Sn2Pt2S7Te (#8), neutral Sn_Pt, calculated in a cell of 24 atoms
functional: SCAN
theoretical largest spacing between adjacent energy levels near the Fermi level: 0.748 eV
theoretical HOMO-LUMO gap: 0.748 eV

WMo3S6Te2 (#6), neutral V_Te (next to 3 Mo), calculated in a cell of 24 atoms
functional: GW (G0W0@r2SCAN)
theoretical largest spacing between adjacent energy levels near the Fermi level: 0.535 eV
theoretical HOMO-LUMO gap: 0.535 eV

Sr2H3B5O11 (C2)
functional: HSE06 hybrid DFT
theoretical largest spacing between adjacent energy levels near the Fermi level: 7.306 eV
theoretical HOMO-LUMO gap: 7.306 eV

SrTeO4 (I41/a), neutral Sr vacancy, 24-atom cell
functional: HSE06 hybrid DFT
remark: doubtful
theoretical largest spacing between adjacent energy levels near the Fermi level: 1.783 eV

GaB3N3P (#156)
functional: DFT-LDA
theoretical largest spacing between adjacent energy levels near the Fermi level: 0.611 eV
theoretical HOMO-LUMO gap: 0.611 eV

Mg3BN3 (magnesium boronitride) (#194), Ge_B, 16.7% Ge-doped
functional: HSE06 hybrid DFT
theoretical largest spacing between adjacent energy levels near the Fermi level: 1.233 eV
theoretical HOMO-LUMO gap: 1.233 eV
net spin magnetisation per cell: 1 μB
maximum local spin moment: 0.189 μB

orthorhombic perovskite zinc metagermanate, Se_Zn, site fraction 1/8
functional: GW (G0W0@HSE06)
remark: doubtful
theoretical largest spacing between adjacent energy levels near the Fermi level: 2.650 eV

Ga6PAs3Sb2 (C2), In substituting for Ga (next to 2 As, 1 P and 1 Sb), 1 in 24
functional: HSE06 hybrid DFT
theoretical largest spacing between adjacent energy levels near the Fermi level: 0.874 eV
theoretical HOMO-LUMO gap: 0.874 eV

Ge4Si (#12), neutral Ge_Si, calculated in a cell of 30 atoms
functional: mBJ
theoretical largest spacing between adjacent energy levels near the Fermi level: 1.023 eV
theoretical HOMO-LUMO gap: 1.023 eV
lab value: undoped Ge0.8Si0.2 (diamond, random alloy, Fd-3m): band gap = 0.85 eV (300 K)

stibnite Sb2S3 (Pnma), Be substituting for Sb (5-fold site), 1 in 16
functional: rVV10
theoretical largest spacing between adjacent energy levels near the Fermi level: 1.199 eV
theoretical HOMO-LUMO gap: 0.000 eV
lab value: undoped Sb2S3 (antimonite, Pnma): band gap = 1.7 eV

CaFeSbO5 (C2/c)
functional: optB88-vdW
theoretical largest spacing between adjacent energy levels near the Fermi level: 1.092 eV
theoretical HOMO-LUMO gap: 1.092 eV

Pt15SbS16 (#5)
functional: HSE06 hybrid DFT
theoretical largest spacing between adjacent energy levels near the Fermi level: 0.542 eV
theoretical HOMO-LUMO gap: 0.000 eV